DFT results

We ran r²SCAN, from the Fermi surface on MgGe (space group Cmcm) and found that its mean plasma frequency is 3.83 eV.

We ran r2SCAN on SnBrF (space group Pna21) (remark: without LO-TO splitting) and found that its highest zone-center phonon frequency is 340 cm-1.

When Tl3VSe4 (space group I-43m) is calculated with r2SCAN, the formation energy is -0.7 eV/atom.

When BP (space group No. 186) is calculated with DD-r²SCANH, the excess of the least direct gap over the band gap by DD-r2SCANH is 1.84 eV.

When wurtzite CdSe (wavelength: 248) is calculated with HSE06 with independent particles, at long wavelengths, the long-wave refractive index by independent particles on HSE06's bands is 2.39 and the long-wave birefringence by independent particles on HSE06's bands is 0.011. Experimentally, it has a refractive index of 2.65 (at 589 nm) and a size of the birefringence of 0.0195 (single crystal, at 2600 nm).

When Ga3PdLa3Si2 (space group No. 189) is calculated with r2SCAN, the density is 6.32 g/cm³, the energy above competing phases is 52 meV/atom, the cohesive energy is 4.60 eV/atom and the states at Fermi level is 0.60 per eV per atom.

When ZrS3 (space group No. 11) is calculated with r²SCAN+rVV10 with the gap of HSE06, with independent particles, the highest principal long-wave refractive index is 2.80 and the energy of the single oscillator that stands for its dispersion is 4.9 eV.

We ran the Boltzmann equation for a metal (on r²SCAN's electron-phonon coupling, with PBEsol's spin-orbit correction) on Co9SnGe8 (space group P-6m2) (spin-orbit: if heavy) and found that its phonon-limited resistivity at 300 K is 9.75 μΩ cm, its phonon-limited resistivity at 300 K along the best direction in r2SCAN, with any correction for spin-orbit coupling is 3.54 μΩ cm, its ratio of the highest to the lowest resistivity by direction in r2SCAN, with any correction for spin-orbit coupling is 22.58, its mean free path of electrons at 300 K in r2SCAN, with any correction for spin-orbit coupling is 12.9 nm, its Drude lifetime of the electrons at 300 K in r2SCAN, with any correction for spin-orbit coupling is 21.2 fs and its resistivity at 300 K of a square wire 8 nm wide in r2SCAN, with any correction for spin-orbit coupling is 5.3 μΩ cm.

When AlBe2LiS4 (space group No. 14) is calculated with r2SCAN, the lattice thermal conductivity in its best direction at 300 K by the Boltzmann equation in r2SCAN is 20.51 W/(m K).

When ZnSb2 (space group Pbca) is calculated with r2SCAN, the density is 5.51 g/cm³, the energy above competing phases is -47 meV/atom and the cohesive energy is 2.28 eV/atom.

When Ca2MgC3O9 (space group No. 9) is calculated with r2SCAN, the bulk modulus is 79 GPa.

We ran HSE06 on VLiS2 (space group No. 194) and found that its calculated least direct gap is 1.48 eV.

We ran r2SCAN on MgVN2 (space group P2/c) and found that its density is 4.56 g/cm³, its energy above competing phases is 28 meV/atom and its cohesive energy is 5.17 eV/atom.

We ran r²SCAN+rVV10 on LiCs2As7(11-23) (space group No. 160) (remark: perhaps lowered by a distortion) and found that its surface energy is 0.2 J/m2.

When PdFe2 (space group No. 71) is calculated with r2SCAN, the shear modulus is 48 GPa and the Young's modulus is 130 GPa.

When CdCl2 (space group No. 166) is calculated with HSE06+D3, the volume is 24 Å³/atom. Experimentally, it has a volume of 24.94 Å³/atom (diffraction).

When post-perovskite IrCaO3(131) is calculated with r2SCAN, the surface energy is 1.6 J/m2.

When Sn6Cu3Co5Sc6 (space group No. 156) is calculated with HSE06, the calculated band gap is 0.0 eV.

When NiGeS (space group No. 29) is calculated with r²SCAN+rVV10, the lattice thermal conductivity along a at 300 K by the Boltzmann equation in r2SCAN is 16.95 W/(m K), the lattice thermal conductivity along b at 300 K by the Boltzmann equation in r2SCAN is 16.26 W/(m K), the lattice thermal conductivity along c at 300 K by the Boltzmann equation in r2SCAN is 18.96 W/(m K), the free path beyond which half of the heat is carried at 300 K by the Boltzmann equation in r2SCAN is 84.0 nm, the mean lattice thermal conductivity with one isotope of each element at 300 K by the Boltzmann equation in r2SCAN is 18.72 W/(m K) and the share of the heat-carrying phonons' scattering that is by four-phonon collisions at 300 K by the Boltzmann equation in r2SCAN is 3.0 %.

When BaRu2H6 (space group P41212) is calculated with r2SCAN, the formation energy is -0.3 eV/atom.

We ran r²SCAN+rVV10 on In5AsSe6 (space group C2) and found that its calculated least direct gap is 0.97 eV.

When YScO2(O2) (space group Cm) is calculated with r2SCAN, the calculated least direct gap is 4.13 eV.

When Be2ZnSe3 (space group No. 156) is calculated with r2SCAN, the electronic permittivity by r2SCAN is 5.82.

We ran r2SCAN on CoCaO3(100) (space group No. 62) and found that its ionization energy is 6.0 eV.